Simulation summary

Task: estimate the hybrid DFT (HSE06) result for Sn2Pb4ZnMgSe4S4 (Pm, monoclinic).
Answer: calculated smallest valence-to-conduction band gap at the same k-point 1.277 eV

Task: estimate the MACE-MPA-0 (machine-learned potential) result for NiPt4Ag3 (P3m1).
Answer: ΔEf 0.06 eV/atom

Q: What does DFT (r2SCAN) give for CuRu4 (Immm, orthorhombic) (+2.4% biaxial strain in (001), no Poisson relaxation)?
A: The D(E) averaged from about 0.2 eV below to about 0.2 eV above EF is 1.084 states/eV per atom, the strain-induced change in total energy is 30.89 meV per atom and the average in-plane stress (tensile positive) is 14.66 GPa.

Task: estimate the PET-OMat-S (machine-learned potential) result for PdPt2NiGe2 (P3m1) (at 1.5 GPa).
Answer: volume per atom 15.2 Å³/atom

Task: estimate the PET-OMAD-S (machine-learned potential) result for V6RhGa (Pm-3) (-1.5% biaxial strain in the (110) plane).
Answer: volume per atom 12.9 Å³/atom

Task: estimate the DFT (r2SCAN) result for InSe (I4/mmm, tetragonal) ((001) in-plane biaxial strain of +0.5%).
Answer: D(E) averaged from about 0.2 eV below to about 0.2 eV above EF 0.048 states/eV per atom, strain-induced change in total energy 0.300 meV per atom and average in-plane stress (tensile positive) 0.522 GPa

Task: estimate the MACE-MPA-0 (machine-learned potential) result for La12AlSn3 (P4/mmm).
Answer: incompressibility 38 GPa

Q: What does PET-MAD-S 1.6 (machine-learned potential) give for CsPo (P6_3/mmc, hexagonal)?
A: The min. optical phonon freq. at Γ (imag. as negative) is 34.79 cm-1.

Task: estimate the N12 result for InNa2H5 (P4/mmm, tetragonal).
Answer: electron band mass 0.39 m0

Experiment gives Gd (P63/mmc) a band gap of 0 eV (α, a metal, no gap).
Q: What does HSE03 give for α-Gd?
A: The calculated band gap Eg is 0.00 eV.

Q: What does DFT (r2SCAN) give for CuAg2Li3 (Amm2, orthorhombic)?
A: The unit-cell parameter a is 4.455 Å, the length of lattice vector b is 2.822 Å, the length of lattice vector c is 14.50 Å, the density is 5.468 g cm⁻³, the avg. NN distance rNN is 2.700 Å and the shortest Ag–neighbor distance in the first coordination shell is 2.688 Å.

Task: estimate the MS0 result for Nb2Sn (I4/mmm).
Answer: ΔEf -0.25 eV/atom

Task: estimate the TM result for L12 Co3Pt (-2.4% biaxial strain in (110), no Poisson relaxation).
Answer: calculated band gap Eg 0.00 eV

Q: What does PBEsol+DMFT give for Mo8V (I4/mmm, tetragonal)?
A: The largest long-lived d-shell local moment in the paramagnetic state is 0.111 μB, the maximum equal-time d-shell moment is 1.818 μB and the mass enhancement m*/m is 1.119.

Q: What does TM give for Sb4TeSe3I4 (P3m1)?
A: The harmonic mean of the directional hole effective masses is 0.636 m0.

Task: estimate the DFT (r2SCAN) result for Pt3Pd3Fe2 (Fmmm, orthorhombic).
Answer: calculated band gap Eg 0.00 eV

Q: What does DFT (PBEsol) give for an ultrathin sheet of Si5P?
A: The ΔEf is 0.43 eV/atom.

Task: estimate the DFT (PBEsol) result for 21R-SiC (-1% uniaxial strain parallel to [1-100]).
Answer: average transverse strain 0.157 %

Task: estimate the vdW-DF-cx result for Zn4FeMn (Immm, orthorhombic).
Answer: net spin moment 0.86 Bohr magnetons per atom

Q: What does HSE03 give for AgInTeS (I212121)?
A: The calculated smallest valence-to-conduction band gap at the same k-point is 0.954 eV.

In experiments on Bi4Ge3O12 (I-43d), the refractive index is 2.098 (single crystal, at 630 nm).
Task: estimate the SCAN result for Bi4Ge3O12 (I4/mmm).
Answer: onset of the high-absorption region (α ≥ 10/μm) 3.924 eV, optical reflectance for 589 nm light 19.23 %, n at 589 nm 2.562, extinction coefficient κ (λ = 589 nm) 0.000, n at 193 nm 2.426 and extinction coefficient κ (λ = 193 nm) 1.522

Q: What does TM give for PdPt4CdSb (P4/mmm, tetragonal)?
A: The volume per atom is 17.1 Å³/atom.

Task: estimate the HSE06+D3(BJ) result for Zr3Se2Te4 (P-3m1, trigonal) (remark: without LO-TO splitting).
Answer: highest-frequency Γ mode without LO–TO splitting 262 cm-1

Q: What does DFT (PBEsol) give for MnP-type PdSi (at a pressure of 3 GPa)?
A: The incompressibility is 187 GPa.

Measurements on La2O3 (P-3m1) find a band gap of 6.0 eV (indirect, approximate).
Q: What does DD-RSH-CAM give for La2O3 (Pnma, orthorhombic)?
A: The calculated band gap Eg is 4.76 eV.

Task: estimate the rVV10 result for Sn3CdO4 (Amm2).
Answer: ΔEf -1.30 eV/atom

Task: estimate the DFT (PBEsol) result for KLiMg3O4 (Cm).
Answer: volume per atom 12.3 Å³/atom

Q: What does PET-OMat-S (machine-learned potential) give for CoAgRu (P3m1, trigonal)?
A: The elastic modulus C44 is 47.02 GPa, the Poisson's ratio (Voigt–Reuss–Hill average) is 0.302, the longitudinal wave velocity of the polycrystalline aggregate is 4.927 km/s, the polycrystalline shear wave velocity is 2.622 km/s and the Debye temperature derived from elastic moduli is 359.5 K.

Q: What does CHGNet 0.3.0 (machine-learned potential) give for PdMg2 (Fm-3m, cubic)?
A: The incompressibility is 45 GPa.

Task: estimate the MACE-MPA-0 (machine-learned potential) result for Cu7Zn (Fm-3m, cubic).
Answer: incompressibility 124 GPa

Task: estimate the PET-OMat-S (machine-learned potential) result for Al6RuNi5 (Cmmm, orthorhombic).
Answer: incompressibility 164 GPa

In the lab, In2O3 (cubic bixbyite, Ia-3) shows a band gap of 2.7 eV (single crystal, photoemission).
Q: What does QSGW give for rh-In2O3?
A: The calculated smallest valence-to-conduction band gap at the same k-point is 3.638 eV.